First-principles data

Compound	Symmetry	Case	Theory	Result	experimental value
Cl6 Cs1 Ta1 Tl1	#156	-1.5% equibiaxial strain in (0001)	LDA	N(E) within ~0.2 eV of EF 1.004 states/eV per atom	-
Al2 In3 P1 Sb4	#5	-3% equibiaxial strain in (001)	SCAN	calculated energy gap 0.8 eV	-
KFeO6Cl	P312	at 5 GPa	MS2	largest local magnetic moment (spin contribution) 1.566 μ_B	-
Ag1 Li3 Sc4 Se8	#164	keeping the Li₃AgLu₄Se₈ lattice	PBEsol	bulk modulus K 40 GPa	-
NaCdPS4	I-4	-	GW (G₀W₀@HSE06)	calculated Eg (direct) 5.339 eV	-
C₃H₃BrO₂	#36	3 GPa	MACE-MPA-0+D3(BJ) (machine-learned potential)	cell volume per atom 12 Å3/atom	C3H3BrO2 (Cmc21) at ambient pressure: volume 12.60 Å³/atom (291 K, diffraction)
Pb2W2N5	C2/m	-	PBEsol	avg. NN distance at the Pb site (5 neighbors) 2.664 Å	-
ScP	P-6m2	-3% uniaxial strain along [11-20]	HSE06	N(E) within ~0.2 eV of EF 0.046 states/eV per atom	-